Computed values

Al2Ni3Ta (P4/mmm), on the lattice of TaIr3Al2
functional: r²SCAN
near-Fermi-level density of states (DOS, window half-width ≈ 0.2 eV): 0.807 states/eV per atom
directionally averaged bare plasma frequency: 5.852 eV
Drude ħω_p (ab-plane component): 6.165 eV
ωp ∥ c: 5.169 eV
ρ0λ averaged over transport directions: 7.225 10⁻¹⁶ Ω m²
in-plane ρλ product: 6.302 10⁻¹⁶ Ω m²

BiSbAlS4Br (Cm)
functional: MACE-MPA-0+D3(BJ) (machine-learned potential)
remark: without LO-TO splitting
highest-frequency Γ mode without LO–TO splitting: 358 cm^-1

LaSF (P-6m2)
functional: DFT-LDA
calculated energy gap: 1.4 eV
experimental value: LaSF (tetragonal, PbFCl type, P4/nmm): optical gap = 3.0 eV (diffuse reflectance)

Ti2CoPb (F-43m), on the lattice of Ti2CoAl
functional: r²SCAN
min. optical phonon freq. at Γ (imag. as negative): 202.0 cm^-1

AgTi2B2 (Cmmm)
functional: TM
near-Fermi-level density of states (DOS, window half-width ≈ 0.2 eV): 0.497 states/eV per atom

VMoS4 (P-6m2)
functional: SCAN
total magnetic moment per atom: 0.2 μ_B/atom

TiSc2GeO7 (Cm)
functional: rigid-ion Morse (force field)
B0: 151 GPa

Hf3S3Se2Te (R3)
functional: r2SCAN+D3(BJ)
lattice constant a: 6.452 angstrom
cell length c: 18.68 angstrom
ρ_calc: 6.784 g/cc
⟨dNN⟩: 2.606 angstrom

Mn2TbSi2 (I4/mmm)
functional: PBEsol+SOC
remark: not the ground state
near-Fermi-level density of states (DOS, window half-width ≈ 0.4 eV): 1.577 states/eV per atom
largest local magnetic moment (spin contribution): 5.735 μ_B
maximum magnitude of the site-projected orbital moment: 1.592 μ_B
experimental value: ordered moment = 8.9 μB (for Tb, at 4.2 K, by neutron diffraction, on a powder)

VTaZr2N4 (P3m1)
functional: r²SCAN
ρ_calc: 9.036 g/cc
⟨dNN⟩: 2.185 angstrom
lattice constant a: 3.030 angstrom
cell length c: 10.87 angstrom
average distance from the Ta site to its 6 nearest neighbors: 2.200 angstrom

NiAl (nickel monoaluminide) (P2_13)
functional: HISS
calculated energy gap: 0.0 eV
experimental value: NiAl (CsCl structure, Pm-3m): band gap = 0 eV (metallic, no gap)

Ti2MnIr2CuGa2 (P-4m2)
functional: HISS
cell volume per atom: 13 Å³ per atom

MnOsAl (P4/nmm), +1% uniaxial strain along [100]
functional: HSE
calculated energy gap: 0.0 eV

TiHf2S4Se2 (Cm)
functional: HSE06+D3(BJ)
calculated minimum direct energy gap: 1.665 eV
mh* (harmonic average over directions): 0.506 m_0
G_Hill: 33.54 GPa
E_Hill: 80.92 GPa
ν_VRH: 0.206

ZrScN (P3m1)
functional: PET-OMAD-S (machine-learned potential)
B0: 119 GPa

HfSeS (P3m1), 3 + 3 superlattice
functional: HSE06+D3(BJ)
calculated energy gap: 1.0 eV

Tl2NaKI4 (P2/m)
functional: GGA-PBEsol
cell volume per atom: 40 Å³ per atom

RbAlSiO4 (I-4)
functional: PET-MAD-S 1.6 (machine-learned potential)
remark: doubtful: the cell is unstable against strain in DFT
c11: 141.7 GPa
c12: 12.69 GPa
c13: 47.16 GPa
c33: 104.8 GPa
c44: -16.05 GPa

Ga2Cu2S3Se (R3m)
functional: vdW-DF3-opt2
near-Fermi-level density of states (DOS, window half-width ≈ 0.2 eV): 0.578 states/eV per atom

ZnSr5O6 (C2/m)
functional: r²SCAN
E_f: -2.6 eV/atom

GaNaSTe (Cc), on the lattice of AgGaSTe
functional: RS-DDH
calculated energy gap: 2.8 eV

Ba2Cu2STeSe (Cm)
functional: GGA-PBEsol
polycrystalline transverse sound velocity: 1.983 km s⁻¹
Debye temperature ΘD from the average sound velocity: 225.6 K

MnCo4Fe (P6/mmm), +2.4% uniaxial strain along [0001]
functional: GGA-PBEsol
remark: doubtful
cell volume per atom: 11 Å³ per atom

VMgI3Br (C2/m)
functional: PET-OMat-S+D3(BJ) (machine-learned potential)
G_Hill: 11.82 GPa
E_Hill: 29.55 GPa
highest Γ-point phonon frequency of the simulation cell: 259.3 cm^-1
energy of mixing ΔE_mix (reference states: MgVI4 and MgVBr4, both in space group P2/m): 6.813 meV per atom
ν_VRH: 0.250

GaNbHf2 (P4/mmm)
functional: HSE
remark: without LO-TO splitting
highest-frequency Γ mode without LO–TO splitting: 191 cm^-1

ZrGe2S2Se4 (C2)
functional: GGA-PBEsol
remark: doubtful: it includes the strain energy of another functional's geometry
E_f: -0.5 eV/atom

PtSSe (C2/m), +2.4% biaxial strain in the (100) plane
functional: r2SCAN+D3(BJ)
min. optical phonon freq. at Γ (imag. as negative): 99.06 cm^-1

Zn2Pt2LaBa (P-3m1)
functional: MACE-MPA-0 (machine-learned potential)
remark: without LO-TO splitting
highest-frequency Γ mode without LO–TO splitting: 166 cm^-1

IrCdNaH6 (F-43m), at 5 GPa
functional: r²SCAN
remark: without LO-TO splitting
highest-frequency Γ mode without LO–TO splitting: 2173 cm^-1

MgSrO2 (P3_121)
functional: r²SCAN
cell volume per atom: 15 Å³ per atom

Cu3AsS4 (P-43m), +3% biaxial strain in the (111) plane
functional: PET-MAD-S 1.6 (machine-learned potential)
min. optical phonon freq. at Γ (imag. as negative): 81.45 cm^-1

GaCuMg2Se4 (I-42m)
functional: GGA-PBEsol
E_f: -0.8 eV/atom